DFT results

Nb$_3$Hf$_{13}$Sc$_{14}$Sr$_2$N$_{32}$ (#166) by a learned potential, on a structure that the potential relaxed and DFT didn't → MLIP-relaxed volume (no DFT relaxation) 11.57 Å³/atom, MLIP formation energy (MLIP-relaxed structure, no DFT relaxation) -1.877 eV atom⁻¹, ML-potential decomposition energy (negative if stable, structure relaxed by the potential and not by DFT) 75 meV per atom
Sr6HfO8 (Fm-3m) by r2SCAN meta-GGA → net spin moment 0.00 Bohr magnetons per atom
lithium holmium scandium telluride (Li$_4$Ho$_3$ScTe$_8$) (#156) by HSE06 hybrid DFT (remark: 4f levels left out) → calculated E$_{gap}$ with SO coupling 1.48 eV
ditellurium pentoxide (Te$_2$O$_5$) (#4) by HSE06 hybrid DFT → calculated smallest direct band-gap energy E$_g$,dir 3.42 eV, calculated E$_{gap}$ with SO coupling 3.21 eV
LiNbO3-type nickel(II) titanate by r2SCAN+U → crystal density 5.08 g/cc, energy above the lowest-energy combination of other phases 10 meV per atom [lab value: NiTiO3 (R-3): density = 5.08 g/cm³]
Cs2NaYH6 (Fm-3m) by an estimate of Ce³⁺'s light (PBEsol ΔSCF and a learned potential's force constants) → estimated Ce³⁺ Stokes shift 0.24 eV, estimated PL linewidth of each Ce(III) doublet component at room temperature 311 meV
zinc indium oxide (Zn$_3$In$_2$O$_6$) (#160) by r2SCAN meta-GGA → E$_f$ -1.65 eV atom⁻¹
GeC$_{11}$F$_{24}$ (#7), no spin by rev-vdW-DF2 → crystal density 2.21 g/cc
cobalt aluminum silicide (Co$_5$Al$_4$Si) (#123), (110)-oriented surface by r2SCAN meta-GGA → surface energy per unit area 2.13 J/m²
Mg10Zn11Al2Si21P44 (C2) by LAK → average volume per atom 20.3 Å³/atom
Al$_5$As$_3$S$_3$ (#26) by r2SCAN+rVV10 → average volume per atom 22.7 Å³/atom
zinc nitride (Zn$_3$N$_2$) (#62) by r2SCAN meta-GGA → E$_f$ 0.21 eV atom⁻¹ [lab value: Zn3N2 (cubic D5_3 type, Ia-3): formation enthalpy = -22.2 kJ/mol (298 K)]
CdHgTeSe (#160) by r2SCAN+rVV10 → average volume per atom 31.6 Å³/atom
actinium magnesium antimonide (AcMg$_3$Sb$_3$) (#148) by r2SCAN+rVV10 → crystal density 4.90 g/cc, energy above the lowest-energy combination of other phases -5 meV per atom, energy of cohesion 3.31 eV atom⁻¹
MgSO3 (R-3) by r2SCAN meta-GGA → average volume per atom 11.8 Å³/atom
potassium iridium oxide (KIr$_2$O$_4$) (#166) by r2SCAN meta-GGA → average volume per atom 15.0 Å³/atom